Q: What does DFT (PBE) give for Pb replacing Al (PbAl) (next to 6 Al and 6 Ti) in HfGa2-type TiAl2 (1 in 16)?
A: The lattice constant a is 4.002 Å, the lattice constant c is 24.56 Å, the mean distance from the doped site to its 12 nearest neighbours is 2.928 Å and the change in volume per atom is 2.802 %.

Q: What does DFT (PBEsol) give for rhombohedral Al4C3?
A: The lattice constant a is 3.337 Å, the lattice constant c is 24.98 Å, the density is 2.976 g/cm³, the mean distance to the nearest neighbour is 1.965 Å and the shortest distance between two atoms is 1.919 Å.
Experiment gives Al4C3 (R-3m) a = 3.33, c = 24.89 Å (9R, X-ray diffraction) and a density of 2.95 g/cm³ (D71).

Task: estimate the PBE+D3(BJ) result for In replacing Hf (InHf) (site 1 of 2) in Hf3ReS8 [P-6m2, #187] (1 in 9).
Answer: lattice constant a 3.432 Å, lattice constant c 23.81 Å, mean distance from the doped site to its 6 nearest neighbours 2.636 Å and change in volume per atom -0.278 %

Task: estimate the DFT (PBE) result for Pb replacing Ga (PbGa) in GaSb (1 in 27).
Answer: lattice constant a 6.250 Å, mean distance from the doped site to its 4 nearest neighbours 2.927 Å and change in volume per atom 1.557 %

Task: estimate the DFT (PBE) result for Li5PCl2 [P2/m, #10].
Answer: lattice constant a 7.157 Å, lattice constant b 4.140 Å and lattice constant c 10.06 Å

Q: What does DFT (PBE) give for an atomically thin sheet of AlN?
A: The lattice constant a is 3.126 Å and the height between the outermost atoms is 0.000 Å.

Task: estimate the DFT (PBEsol) result for P substituting for As in SrAgNiAs2 [I-4m2] (under +2% of biaxial strain in the (001) plane, 10% P).
Answer: lattice constant a 4.340 Å, lattice constant c 10.25 Å, mean distance from the doped site to its 5 nearest neighbours 2.379 Å and change in volume per atom -0.876 %

Task: estimate the DFT (PBE) result for CaMgF4 [Cmmm, #65].
Answer: lattice constant a 6.981 Å, lattice constant b 7.133 Å, lattice constant c 3.329 Å, density 2.812 g/cm³, mean distance to the nearest neighbour 2.066 Å and shortest distance between two atoms 1.984 Å

Task: estimate the DFT (PBEsol) result for YPtZn [I4mm, #107].
Answer: lattice constant a 3.513 Å, lattice constant c 9.046 Å, density 10.39 g/cm³, mean distance to the nearest neighbour 2.798 Å and shortest distance between two atoms 2.787 Å

Q: What does DFT (PBEsol) give for S substituting for Br in a sheet of CdBrI (under -0.8% of biaxial strain in its plane, 1 in 12)?
A: The lattice constant a is 4.073 Å, the height between the outermost atoms is 3.398 Å, the mean distance from the doped site to its 3 nearest neighbours is 2.494 Å and the change in area per atom is 0.000 %.

Q: What does DFT (PBEsol) give for WMoP3As [Cm]?
A: The lattice constant a is 11.29 Å, the lattice constant b is 3.164 Å and the lattice constant c is 5.038 Å.

Task: estimate the r2SCAN meta-GGA result for Ge7Si5 [R3, #146].
Answer: lattice constant a 6.788 Å and lattice constant c 19.43 Å

Task: estimate the PBE+D3(BJ) result for TiPBr [Pmmn, #59].
Answer: lattice constant a 3.508 Å, lattice constant b 4.837 Å and lattice constant c 7.565 Å

Task: estimate the DFT (PBEsol) result for Ba2ScTaO6 [P4/mmm, #123].
Answer: lattice constant a 4.081 Å, lattice constant c 8.271 Å, density 7.192 g/cm³, mean distance to the nearest neighbour 2.160 Å and mean distance from Sc to its 6 nearest neighbours 2.090 Å

Q: What does DFT (PBE) give for InGa2Al2Sb5 [Cm, #8]?
A: The lattice constant a is 7.721 Å, the lattice constant b is 4.458 Å and the lattice constant c is 18.38 Å.

Q: What does r2SCAN meta-GGA give for Ta replacing Ti (TaTi) in HfZrTi2Si8 [Cm, #8] (12.5% Ta)?
A: The lattice constant a is 7.192 Å, the lattice constant b is 7.223 Å, the lattice constant c is 7.323 Å, the mean distance from the doped site to its 10 nearest neighbours is 2.699 Å and the change in volume per atom is 0.138 %.

Q: What does r2SCAN meta-GGA give for In3Ga2As3Sb2 [Cm, #8]?
A: The lattice constant a is 7.494 Å, the lattice constant b is 4.327 Å and the lattice constant c is 17.90 Å.

Q: What does DFT (PBE) give for a (11-20) film of NbN (about 8 Å thick)?
A: The lattice constant a is 5.168 Å, the lattice constant b is 5.567 Å, the mean distance to the nearest neighbour is 2.110 Å and the height between the outermost atoms is 5.918 Å.

Q: What does r2SCAN+D3(BJ) give for ordered HfS1.5Se0.5 [P3m1, #156]?
A: The lattice constant a is 3.663 Å and the lattice constant c is 11.91 Å.

Task: estimate the DFT (PBEsol) result for LaYO3 [C2/m, #12].
Answer: lattice constant a 13.41 Å, lattice constant b 3.758 Å and lattice constant c 6.600 Å

Task: estimate the r2SCAN meta-GGA result for Cd3Hg3SSe5 [P3m1, #156].
Answer: lattice constant a 4.331 Å and lattice constant c 21.21 Å

Task: estimate the DFT (PBE) result for N replacing O (NO) in InGaO3 [R-3, #148] (1 in 24).
Answer: lattice constant a 5.314 Å, lattice constant c 14.31 Å, mean distance from the doped site to its 4 nearest neighbours 2.157 Å and change in volume per atom 0.531 %

Task: estimate the r2SCAN meta-GGA result for O replacing N (ON) (site 4 of 8) in ordered Ge1.5Si1.5N4 [Pm, #6] (1 in 16).
Answer: lattice constant a 7.844 Å, lattice constant b 3.000 Å, lattice constant c 7.904 Å, mean distance from the doped site to its 3 nearest neighbours 1.873 Å and change in volume per atom 1.467 %

Task: estimate the r2SCAN meta-GGA result for Ga replacing Si (GaSi) in willemite-II Si3N4 (1 in 12).
Answer: lattice constant a 6.489 Å, mean distance from the doped site to its 4 nearest neighbours 1.904 Å and change in volume per atom 2.203 %

Q: What does DFT (PBE) give for La substituting for Ba in BaSrZn2Ge2 [P-6m2] (1 in 4)?
A: The lattice constant a is 4.380 Å, the lattice constant c is 9.415 Å, the mean distance from the doped site to its 12 nearest neighbours is 3.460 Å and the change in volume per atom is -2.524 %.

Q: What does DFT (PBE) give for Al2Ga2SiO8 [C2/m]?
A: The lattice constant a is 12.14 Å, the lattice constant b is 2.919 Å and the lattice constant c is 9.273 Å.

Task: estimate the DFT (PBEsol) result for ordered W0.5Mo0.5Si2 [Cmme, #67].
Answer: lattice constant a 4.522 Å, lattice constant b 7.820 Å, lattice constant c 9.050 Å, density 8.138 g/cm³, mean distance to the nearest neighbour 2.589 Å and shortest distance between two atoms 2.580 Å

Task: estimate the DFT (PBEsol) result for ordered Hf0.5Ti0.5N [P2/m, #10].
Answer: lattice constant a 5.340 Å, lattice constant b 3.094 Å and lattice constant c 7.559 Å

Task: estimate the DFT (PBEsol) result for Pt substituting for Li (2-fold site) in Li3N [P6/mmm] (under +1% of biaxial strain in the (0001) plane, 1 in 24).
Answer: lattice constant a 3.645 Å, lattice constant c 3.848 Å, mean distance from the doped site to its 2 nearest neighbours 1.974 Å and change in volume per atom 0.082 %

Q: What does DFT (PBE) give for ScAlGa2N4 [R3m, #160] (under +0.8% of biaxial strain in the (0001) plane)?
A: The lattice constant a is 3.068 Å and the lattice constant c is 29.51 Å.

Task: estimate the rVV10 result for hexagonal MoTe2.
Answer: lattice constant a 3.598 Å and lattice constant c 14.22 Å
In experiments on MoTe2 (P63/mmc), a = 3.521, c = 13.966 Å (2H, XRD).

Task: estimate the DFT-LDA result for an atomically thin sheet of ordered MgI0.75Br1.25.
Answer: lattice constant a 7.772 Å, lattice constant b 13.39 Å and height between the outermost atoms 3.532 Å